SevenNet-0 (machine-learned potential) gives KNaCu2C4 (P4/mmm) an E_f of 0.25 eV per atom.
MS2 predicts that Zr4Ag3Pt5Sn4 (P-43m) (remark: doubtful: it includes the strain energy of another functional's geometry) has an E_f of -0.62 eV per atom.
LDA predicts that Ga4Ge4Te3S (Pm) (remark: doubtful: it includes the strain energy of another functional's geometry) has an E_f of -0.25 eV per atom.
r²SCAN gives Ca2LuPt7P3 (I-4m2) an E_f of -1.16 eV per atom.
TPSS gives Pb2TiTaO6 (P4/mmm) (remark: doubtful: it includes the strain energy of another functional's geometry) an E_f of -2.28 eV per atom.
LDA gives L12 Fe3Al (Pm-3m) an E_f of -0.17 eV per atom. In the lab, Fe3Al (Fm-3m) shows a formation enthalpy of -78 kJ/mol (assessed experimental data).
MACE-MPA-0 (machine-learned potential) gives AgPd5 (C2/m) an E_f of -0.01 eV per atom.
HSE gives IrCu (I4_1/amd) an E_f of 0.20 eV per atom.
HSE predicts that SrScS2 (Imma) (C2/m ordering) (remark: doubtful: it includes the strain energy of another functional's geometry) has an E_f of -2.02 eV per atom.
HSE gives Ag3AuSb4Te4 (P-1) (P-1 chemical order, 50% hetero-pairs) (remark: doubtful: it includes the strain energy of another functional's geometry) an E_f of -0.03 eV per atom.
GGA-PBEsol gives Hf5Te6Se2 (C2/m) an E_f of -0.92 eV per atom.
LDA predicts that C6H4ClAs3 (P-1) (remark: doubtful: it includes the strain energy of another functional's geometry) has an E_f of 0.35 eV per atom.